Calculations on InGaN₂ (space group Cm) (+1% uniaxial strain along [001]) with DFT-PBEsol yield an atomic volume of 13.4 Å3/atom.
Calculations on TaNb₄CN₄ (space group Amm2) (+2.25% shear strain between [010] and [100]) with optB88-vdW yield a mean density of states in a window of roughly ±0.2 eV centred on EF of 0.326 states/eV per atom.
Calculations on GeSbSe (space group Pnna) (-1.5% biaxial strain in the (001) plane) with PBE+D3(BJ) yield an atomic volume of 28.4 Å3/atom.
Calculations on wurtzite BeSe with DFT-PBEsol yield a computed electronic band gap of 3.08 eV. In the lab, BeSe (F-43m) shows a band gap of 4.2 eV.
With DFT-PBEsol, we obtain for InAlPBi (space group R3m) (-1.5% biaxial strain in the (0001) plane) a strain energy per atom of 4.611 meV per atom and a ⟨σ∥⟩ (tension positive) of -1.764 GPa.
With MACE-MPA-0 (machine-learned potential), we obtain for MnAuP (space group P-62m) a formation energy per atom of 0.06 eV/atom.
Calculations on BN (space group Fmm2) (+2.4% uniaxial strain along [100], other dimensions held) with GFN1-xTB (tight binding) (remark: without LO-TO splitting) yield a highest optical phonon frequency at Γ of 1202 cm^-1. Experimentally, unstrained BN (hexagonal, AA' stacking, P63/mmc) has a highest zone-centre phonon of 1366 cm⁻¹ (Raman spectroscopy).
Calculations on HfZrTi₂N₄ (space group Pmmm) with DFT-PBEsol yield a cell length a of 3.106 Å, a lattice constant b of 4.383 Å, a lattice constant c of 6.216 Å, a ρ_calc of 8.270 g/cm³, a mean nearest-neighbour (NN) spacing of 2.182 Å and a shortest Hf–X distance (X in the first shell) of 2.174 Å.
Calculations on MgCu₂O₄ (space group I4₁/a) with WC yield a computed minimum vertical band gap of 0.584 eV.
With DFT-PBEsol, we obtain for a 2D slab of InI₃ a directionally averaged hole effective mass (harmonic mean) of 0.582 mₑ.
Calculations on TaMoS₄ (space group Pm) (+2.4% biaxial strain in the (001) plane) with PBE+D3(BJ) yield a mean density of states in a window of roughly ±0.2 eV centred on EF of 0.426 states/eV per atom, a strain energy per atom of 15.51 meV per atom and a ⟨σ∥⟩ (tension positive) of 5.837 GPa.
With PET-OMAD-S (machine-learned potential), we obtain for TaSiC₂ (space group P3m1) an atomic volume of 12.2 Å3/atom.
With DFT-PBE, we obtain for MgCdPCl (space group Pmm2) a bulk elastic modulus of 30 GPa.
Calculations on AgAl (space group P-6m2) (+1.6% uniaxial strain along [0001]) with DFT-PBE yield a mean density of states in a window of roughly ±0.2 eV centred on EF of 0.265 states/eV per atom, a mean magnitude of the group velocity on the Fermi surface of 9.876 10⁵ m/s and an applied uniaxial stress (σ > 0 for tension) of 2.020 GPa.
With DFT-PBEsol, we obtain for Pb₂SnHgTe₄ (space group P4/mmm) an atomic volume of 31.3 Å3/atom.
Calculations on In₃GaAl₂P₆ (space group P3m1) with GFN1-xTB (tight binding) yield an atomic volume of 24.0 Å3/atom.